Calculated properties

Crystal; Symmetry; Case; Theory; Result; measured
BaPb14Ti16SnO48; P4mm; -; r2SCAN meta-GGA; formation energy from the elements -2.59 eV atom⁻¹; -
SOF₂; P2₁/c; (102) slab; r2SCAN+rVV10; surface energy 0.12 J/m²; -
AuK; Fm-3m; -; r2SCAN+rVV10; mean atomic volume 35.3 A^3/atom; -
La₂BaS₂F₄; I4/mmm; (110) slab; r2SCAN meta-GGA; surface energy 0.50 J/m²; -
Cd₂Se₃S; P2₁; (100) slab; r2SCAN+rVV10; surface energy 0.45 J/m²; -
SiAs; R3m; -; r2SCAN+rVV10; calculated direct band gap 1.97 eV; SiAs (C2/m): band gap 1.45 eV (powder, diffuse reflectance)
KBaYS3; C2/m; -; Meep, on r2SCAN with the gap of HSE06; "WGP ER (λ = 193 nm) 37.8 dB; pass-axis transmittance of the wire grid at 193 nm 25 %"; -
IrB; F-43m; -; r2SCAN meta-GGA; mean atomic volume 12.9 A^3/atom; -
Bi₂SnSb₂; R-3m; -; r2SCAN+rVV10, from the Fermi surface; mean intraband plasma frequency 9.37 eV; -
GaIr₂Ge; Pmn2₁; -; r2SCAN+rVV10, with independent particles; "thin-film extinction coefficient (k) at λ = 193 nm 2.10; film n at 193 nm 2.27; layer thickness d (OD = 3, λ = 193 nm) 50 nm"; -
orthorhombic perovskite FeSmO₃; -; -; r2SCAN+U; mean atomic volume 11.7 A^3/atom; volume 11.64 Å³/atom (296 K, diffraction)
PtN2; Pa-3; -; r2SCAN meta-GGA; mean atomic volume 9.3 A^3/atom; -
Ga₇Fe₁₆Hf₆; I4/mmm; -; r2SCAN meta-GGA; bulk modulus B 138 GPa; -
Ti₂CsSbO₆; P6₃; -; r2SCAN meta-GGA; mean atomic volume 18.0 A^3/atom; -
TiHgCu₂Te₄; P-42m; temperature: 600, bands: hse06, carriers: holes, doping: 19; AMSET without the carriers' screening of phonons (r2SCAN's bands fitted to HSE06's, with spin-orbit coupling); "AMSET thermopower at 600 K for 10¹⁹ cm⁻³ hole doping 348 μV K⁻¹; maximum p-type power factor at 600 K from AMSET 12.5 μW/(cm K²); p-type PF_max (AMSET, best axis, 600 K) 13.4 μW/(cm K²); p-type power factor anisotropy at 600 K (AMSET, best-axis peak over worst-axis value at the same doping) 1.1; ZT_max (p-type, T = 600 K, κph assumed) 0.52"; -
Sc₃As₂Te; P6₃/mmc; (10-10) slab; r2SCAN meta-GGA; surface energy 0.91 J/m²; -